- Co4 Ir3 Ru1 (C2/m), parallel magnetic moments: LDA net spin moment 0.52 Bohr magnetons per atom
- Al1 In1 P1 Sb1 (P3m1), keeping the InGaPSb lattice: PBE0-1/3 theoretical E_g^dir 1.995 eV
- B2 Hf1 W1 (Amm2): v2-sregTM (remark: doubtful) mean Fermi speed 4.781 10⁵ m/s
- Zr4Ta2SiC4 (C2/m), at 2 GPa: v2-sregTM mean density of states in a window of roughly ±0.4 eV centred on E_F 0.328 states/eV per atom
- In1 Mn2 Ti1 (P4/mmm), keeping the TiMn2Al lattice: PBEsol (remark: doubtful) mean density of states in a window of roughly ±0.2 eV centred on E_F 0.579 states/eV per atom, mean Fermi speed 2.425 10⁵ m/s, spin polarisation of the electronic states near the Fermi level -45.19 %, largest local magnetic moment (spin contribution) 1.721 Bohr magnetons, magnetocrystalline anisotropy energy (positive for an easy axis) 0.046 meV/atom, K_u 0.578 MJ/m³
- Cr1 Pd1 Se4 (P2/m), ferromagnetic order: LDA mean density of states in a window of roughly ±0.4 eV centred on E_F 0.489 states/eV per atom, spin polarisation of the electronic states near the Fermi level 33.68 %, largest local magnetic moment (spin contribution) 2.573 Bohr magnetons
- C34H20F4O2 (P-1): r2SCAN+D3(BJ) cell parameter a 6.026 Å, unit-cell parameter b 9.177 Å, c 11.52 Å, mass density 1.527 g/cm³, ⟨d_NN⟩ 1.176 Å, shortest C nearest-neighbour distance 1.077 Å [experimental value: a = 6.081, b = 9.267 Å (single crystal, 93.1 K, single-crystal X-ray diffraction, on the paper's own axes)]
- InZr3C2 MAX phase: PET-OMat-S (machine-learned potential) (remark: without LO-TO splitting) ω_max(Γ) 577 cm^-1
- B1 Ga4 P4 Sb1 (R3m): MACE-MPA-0 (machine-learned potential) bulk modulus B_0 75 GPa
- Lu1 S1 Se1 Te2 Y3 (Pm): MACE-MPA-0 (machine-learned potential) (remark: without LO-TO splitting) ω_max(Γ) 283 cm^-1
- In4 Pd1 Pt3 (Im-3m), uniaxial strain ∥ [110]: +1.5%, transverse dimensions constant: r2SCAN+SOC mean density of states in a window of roughly ±0.2 eV centred on E_F 0.332 states/eV per atom
- Lu4Sb2BiAs (R3m), R3m order with 20% unlike pairs: r²SCAN mean density of states in a window of roughly ±0.4 eV centred on E_F 0.135 states/eV per atom, ΔE relative to the R-3m ordered structure (40% unlike pairs) 0.068 meV/atom